Calculated properties

Task: estimate the PBE+D3(BJ) result for ordered W0.75Mo0.25Se2 (space group Imm2, #44) (+2% (010) biaxial strain).
Answer: lattice parameter a 3.346 Å, length of lattice vector b 25.35 Å, lattice parameter c 5.796 Å, ρ_calc 8.643 g/cm³, mean nearest-neighbour distance 2.546 Å and minimum first-shell distance around W 2.541 Å

Task: estimate the GGA-PBEsol result for SrCaZr2O6 (space group I-42m, #121) (+2% [001] uniaxial strain).
Answer: lattice parameter a 5.646 Å, lattice parameter c 8.453 Å, ρ_calc 5.006 g/cm³, mean nearest-neighbour distance 2.180 Å, minimum first-shell distance around O 2.079 Å and distance from oxygen to the furthest atom in its first coordination sphere 2.113 Å

Q: What does GGA-PBE give for In3AlP3As (space group Amm2, #38) (at a pressure of 2 GPa)?
A: The lattice parameter a is 3.826 Å, the length of lattice vector b is 10.89 Å, the lattice parameter c is 7.737 Å, the ρ_calc is 5.556 g/cm³, the mean nearest-neighbour distance is 2.634 Å and the minimum first-shell distance around Al is 2.549 Å.

Q: What does GGA-PBEsol give for 24R-SiC (space group R3m) (-1% biaxial strain in the (0001) plane)?
A: The lattice parameter a is 3.050 Å, the lattice parameter c is 60.58 Å, the ρ_calc is 3.274 g/cm³, the mean nearest-neighbour distance is 1.873 Å, the minimum first-shell distance around C is 1.872 Å and the distance from carbon to the furthest atom in its first coordination sphere is 1.891 Å.
Measurements on unstrained SiC (27R, R3m) find a = 3.073, c = 67.86 Å. Measurements on unstrained SiC (6H, P63mc) find a density of 3.211 g/cm³ (293 K).

Task: estimate the GGA-PBEsol result for rock-salt sodium iodide (-1.5% [111] uniaxial strain).
Answer: lattice parameter a 6.387 Å, ρ_calc 3.822 g/cm³, mean nearest-neighbour distance 3.193 Å, minimum first-shell distance around I 3.193 Å, distance from iodine to the furthest atom in its first coordination sphere 3.193 Å and mean strain normal to the load axis 0.500 %
When unstrained NaI (Fm-3m) is measured, a = 6.46 Å (300 K) and the density is 3.67 g/cm³ (nominal density).

Task: estimate the r²SCAN result for tetragonal strontium bismuth tantalate.
Answer: lattice parameter a 3.911 Å, lattice parameter c 24.70 Å, ρ_calc 8.891 g/cm³, mean nearest-neighbour distance 2.107 Å, minimum first-shell distance around Bi 2.307 Å and distance from bismuth to the furthest atom in its first coordination sphere 2.307 Å
Experimentally, it has a = 3.927, c = 25.142 Å (diffraction). Experimentally, SrBi2Ta2O9 (orthorhombic layered perovskite, Cmc21) has a density of 8.785 g/cm³ (theoretical density from lattice constants).

Task: estimate the GGA-PBEsol result for WGePbO6 (space group P2, #3) (at a pressure of 1 GPa).
Answer: lattice parameter a 5.896 Å, length of lattice vector b 4.968 Å, lattice parameter c 5.896 Å, ρ_calc 5.576 g/cm³, mean nearest-neighbour distance 1.795 Å and minimum first-shell distance around O 1.691 Å

Q: What does GGA-PBE give for Sc6Cr2In (space group Immm, #71)?
A: The lattice parameter a is 8.987 Å, the length of lattice vector b is 9.050 Å and the lattice parameter c is 9.547 Å.

Q: What does GGA-PBE give for AgCdInSb2 (space group Cmc21, #36) (+2% (001) biaxial strain)?
A: The lattice parameter a is 4.390 Å, the length of lattice vector b is 17.60 Å, the lattice parameter c is 6.931 Å, the ρ_calc is 7.178 g/cm³, the mean nearest-neighbour distance is 2.956 Å and the minimum first-shell distance around In is 3.000 Å.

Task: estimate the GGA-PBEsol result for BaSrF4 (space group R-3m).
Answer: lattice parameter a 4.213 Å, lattice parameter c 20.60 Å, ρ_calc 4.735 g/cm³ and mean nearest-neighbour distance 2.527 Å

Q: What does GGA-PBEsol give for w-boron nitride (+1% [0001] uniaxial strain)?
A: The lattice parameter a is 2.541 Å, the lattice parameter c is 4.247 Å, the ρ_calc is 3.471 g/cm³, the mean nearest-neighbour distance is 1.561 Å, the minimum first-shell distance around N is 1.561 Å and the distance from nitrogen to the furthest atom in its first coordination sphere is 1.590 Å.
In the lab, unstrained BN (w-BN, P63mc) shows a = 2.55, c = 4.213 Å (298 K, X-ray structural analysis). In the lab, unstrained BN (wurtzite, P63mc) shows a density of 3.454 g/cm³ (calculated from X-ray data).

Q: What does DFT-LDA give for K2S (space group P63/mmc)?
A: The lattice parameter a is 5.125 Å, the lattice parameter c is 6.781 Å, the ρ_calc is 2.373 g/cm³ and the mean nearest-neighbour distance is 3.103 Å.
Experimentally, K2S (Fm-3m) has a density of 1.74 g/cm³.

Task: estimate the GGA-PBEsol result for wurtzite zinc telluride.
Answer: lattice parameter a 4.280 Å, lattice parameter c 7.046 Å, ρ_calc 5.732 g/cm³, mean nearest-neighbour distance 2.627 Å and d_min(Zn–any atom) 2.627 Å
When it is measured, a = 4.31, c = 7.09 Å (wurtzite, 298 K). When ZnTe (F-43m) is measured, the density is 5.72 g/cm³.

Q: What does GGA-PBEsol give for Co3Au3Sb2 (space group P4mm, #99)?
A: The lattice parameter a is 3.957 Å, the lattice parameter c is 8.025 Å, the ρ_calc is 13.37 g/cm³ and the mean nearest-neighbour distance is 2.648 Å.

Task: estimate the GGA-PBE result for LuScAl2O6 (space group P21/c, #14).
Answer: lattice parameter a 8.367 Å, length of lattice vector b 5.196 Å, lattice parameter c 5.223 Å, ρ_calc 5.418 g/cm³, mean nearest-neighbour distance 1.858 Å and conventional unit cell angle β 93.25 °

Q: What does GGA-PBE give for MgZnO2 (space group Cm) (+1.5% uniaxial strain along [001])?
A: The lattice parameter a is 10.50 Å, the length of lattice vector b is 6.549 Å, the lattice parameter c is 7.841 Å, the ρ_calc is 4.102 g/cm³, the mean nearest-neighbour distance is 1.992 Å and the minimum first-shell distance around Zn is 2.001 Å.

Q: What does GGA-PBEsol give for LiGaGe (space group P63mc, #186) (+1% (0001) biaxial strain)?
A: The lattice parameter a is 4.238 Å, the lattice parameter c is 6.745 Å, the ρ_calc is 4.726 g/cm³, the mean nearest-neighbour distance is 2.627 Å, the minimum first-shell distance around Ga is 2.562 Å and the distance from gallium to the furthest atom in its first coordination sphere is 2.792 Å.
Experimentally, unstrained LiGaGe (hexagonal, P63mc) has a = 4.17, c = 6.78 Å (X-ray diffraction) and a density of 4.84 g/cm³ (from lattice constants).

Task: estimate the GGA-PBEsol result for TiSn2Si3O12 (space group P2, #3) (+1% (100) biaxial strain).
Answer: lattice parameter a 5.721 Å, length of lattice vector b 5.159 Å, lattice parameter c 9.367 Å, ρ_calc 3.374 g/cm³, mean nearest-neighbour distance 1.692 Å and minimum first-shell distance around Ti 1.797 Å

Task: estimate the GGA-PBE result for TiVCo2 (space group Pmm2, #25).
Answer: lattice parameter a 2.703 Å, length of lattice vector b 4.152 Å, lattice parameter c 4.433 Å, ρ_calc 7.230 g/cm³, mean nearest-neighbour distance 2.500 Å and minimum first-shell distance around Ti 2.499 Å

Q: What does GGA-PBE give for C54 titanium disilicide (+1% (001) biaxial strain)?
A: The lattice parameter a is 4.860 Å, the length of lattice vector b is 8.360 Å, the lattice parameter c is 8.547 Å, the ρ_calc is 3.980 g/cm³, the mean nearest-neighbour distance is 2.548 Å and the minimum first-shell distance around Si is 2.540 Å.
Experiment gives TiSi2 (Fddd) a = 4.8, b = 8.27, c = 8.55 Å (quoted from Rosenkranz and Frommeyer, on the paper's own axes). Experiment gives unstrained TiSi2 (orthorhombic, Fddd) a density of 3.9 g/cm³.

Q: What does GGA-PBE give for Ta2NbN3 (space group P-6, #174)?
A: The lattice parameter a is 5.237 Å, the lattice parameter c is 2.920 Å, the ρ_calc is 11.90 g/cm³ and the mean nearest-neighbour distance is 2.090 Å.

Task: estimate the GGA-PBE result for LiPSe2 (space group Cc, #9) (+2.4% (100) biaxial strain).
Answer: lattice parameter a 12.27 Å, length of lattice vector b 5.703 Å, lattice parameter c 5.667 Å, ρ_calc 3.552 g/cm³, mean nearest-neighbour distance 2.409 Å and minimum first-shell distance around P 2.236 Å

Task: estimate the GGA-PBEsol result for SnPbGeSi (space group Pmm2).
Answer: lattice parameter a 4.343 Å, length of lattice vector b 4.349 Å, lattice parameter c 18.48 Å, ρ_calc 6.088 g/cm³, mean nearest-neighbour distance 2.650 Å and minimum first-shell distance around Pb 2.670 Å

Q: What does GGA-PBEsol give for ZrSiSe (zirconium silicon selenide) (space group P4/nmm, #129)?
A: The lattice parameter a is 3.593 Å, the lattice parameter c is 8.373 Å, the ρ_calc is 6.093 g/cm³ and the mean nearest-neighbour distance is 2.672 Å.
As measured, ZrSiSe (P4/nmm) has a = 3.623 Å (tetragonal) and a density of 5.98 g/cm³ (tetragonal, X-ray density).